| Formula | Space group | Method | Formation energy per atom [eV per atom] | measured |
|---|---|---|---|---|
| rhombohedral Sb2Te2S | R-3m | r2SCAN+D4 | -0.19 | - |
| monoclinic KNiSnO4 | C2/m | r2SCAN meta-GGA | -1.58 | - |
| KLi2WO3F3 | P3 | r2SCAN+rVV10 | -2.76 | - |
| Li4Ba3Ti2N6 | C2/m | r2SCANh | -1.10 | - |
| tetragonal LaMgIr2Si | P4/nmm | DFT (PBE) | -0.58 | - |
| Ti2AuN | P63/mmc | DFT (PBEsol) | -1.23 | - |
| Sr2TiVO6 | P4/mmm | r2SCAN+U | -3.19 | - |
| orthorhombic AlSb | Cmcm | DFT (PBE) | 0.02 | AlSb (sphalerite, F-43m): formation enthalpy = -12.44 kcal/mol (298 K, extrapolated from 800 K with constant ΔCp, solid-electrolyte emf) |
| orthorhombic CsScSnSe3 | Cmcm | r2SCAN+rVV10 | -1.34 | - |
| Cs2LiBr3 | Pmmm | r2SCAN+rVV10 | -1.87 | - |
| elpasolite Cs2NaLuCl6 | - | r2SCAN0 | -2.50 | formation enthalpy = -2390 kJ/mol (ideal cryolite (elpasolite), cubic, single crystal, 298 K, solution calorimetry with thermochemical cycle) |
| orthorhombic BaSrCl4 | Pmn21 | r2SCAN+rVV10 | -2.97 | - |